Calculated properties

| crystal | space group | theory | result | experiment |
|---|---|---|---|---|
| Co2Ga3Ru | P4/mmm, No. 123 | HSE06 hybrid DFT | elastic constant C33 350.3 GPa; elastic constant C44 110.5 GPa; Poisson's ratio (Hill average) 0.276; longitudinal speed of sound in a polycrystal 6.010 km/s; transverse speed of sound in a polycrystal 3.342 km/s; elastic Debye temperature 481.5 K | - |
| CuSc2Zn3 | R-3m, No. 166 | DFT (PBEsol) | elastic constant C33 184.3 GPa; elastic constant C44 52.01 GPa; Drude plasma energy (mean over directions) 4.211 eV; Drude plasma energy (in the basal plane) 4.294 eV; Drude plasma energy (along c) 4.039 eV; resistivity times mean free path, ρλ (mean over directions) 12.07 10⁻¹⁶ Ω m² | - |
| CsSrCO3F | P-6m2 | DFT (PBEsol) | elastic constant C33 88.03 GPa; elastic constant C44 15.55 GPa; Poisson's ratio (Hill average) 0.305; longitudinal speed of sound in a polycrystal 4.311 km/s; transverse speed of sound in a polycrystal 2.284 km/s; elastic Debye temperature 293.8 K | - |
| BaBiNa | P4/nmm, No. 129 | DFT (PBEsol) | elastic constant C33 34.41 GPa; elastic constant C44 14.67 GPa; Poisson's ratio (Hill average) 0.244; longitudinal speed of sound in a polycrystal 2.862 km/s; transverse speed of sound in a polycrystal 1.665 km/s; elastic Debye temperature 166.5 K | - |
| Cu6ScY | P4/mmm, No. 123 | HSE06 hybrid DFT | elastic constant C33 98.68 GPa; elastic constant C44 10.77 GPa; Poisson's ratio (Hill average) 0.464; longitudinal speed of sound in a polycrystal 3.771 km/s; transverse speed of sound in a polycrystal 0.978 km/s; elastic Debye temperature 133.1 K | - |
| LiPbP | P4/nmm | DFT (PBEsol) | elastic constant C33 94.46 GPa; elastic constant C44 14.67 GPa; Poisson's ratio (Hill average) 0.284; longitudinal speed of sound in a polycrystal 3.580 km/s; transverse speed of sound in a polycrystal 1.968 km/s; elastic Debye temperature 240.8 K | - |
| MgTiZn | P4/nmm, No. 129 | DFT (PBEsol) | elastic constant C33 107.8 GPa; elastic constant C44 60.73 GPa; Drude plasma energy (mean over directions) 3.760 eV; Drude plasma energy (in the basal plane) 4.230 eV; Drude plasma energy (along c) 2.572 eV; resistivity times mean free path, ρλ (mean over directions) 14.48 10⁻¹⁶ Ω m² | - |
| AlNiP | P4/nmm | HSE06 hybrid DFT | elastic constant C33 303.4 GPa; elastic constant C44 80.84 GPa; Poisson's ratio (Hill average) 0.369; longitudinal speed of sound in a polycrystal 6.396 km/s; transverse speed of sound in a polycrystal 2.910 km/s; elastic Debye temperature 415.4 K | - |
| MoTi3C4 | I4/mmm | DFT (PBEsol) | elastic constant C33 633.7 GPa; elastic constant C44 193.0 GPa; Poisson's ratio (Hill average) 0.206; longitudinal speed of sound in a polycrystal 9.852 km/s; transverse speed of sound in a polycrystal 5.994 km/s; elastic Debye temperature 918.5 K | - |
| Y6NbSe12 | R-3 | DFT (PBEsol) | elastic constant C33 84.12 GPa; elastic constant C44 12.31 GPa; Poisson's ratio (Hill average) 0.404; longitudinal speed of sound in a polycrystal 3.699 km/s; transverse speed of sound in a polycrystal 1.485 km/s; elastic Debye temperature 169.7 K | - |
| hexagonal molybdenum monophosphide | - | DFT (PBEsol) | elastic constant C33 517.1 GPa; elastic constant C44 183.3 GPa; Poisson's ratio (Hill average) 0.247; longitudinal speed of sound in a polycrystal 7.607 km/s; transverse speed of sound in a polycrystal 4.410 km/s; elastic Debye temperature 602.5 K | Debye temperature 573 K (hexagonal WC-type, single crystal, calorimetric, specific heat) |
| AuLu3Ni2 | P4/mmm, No. 123 | BEEF-vdW | elastic constant C33 144.1 GPa; elastic constant C44 39.18 GPa; Poisson's ratio (Hill average) 0.315; longitudinal speed of sound in a polycrystal 3.445 km/s; transverse speed of sound in a polycrystal 1.792 km/s; elastic Debye temperature 220.9 K | - |